DFT results

Ba2FeSbS5 (space group Pnma); HSE; computed VBM–CBM gap 2.3 eV; vs experiment: band gap 0.95 eV (orthorhombic Pnma, powder, UV-vis-NIR absorption)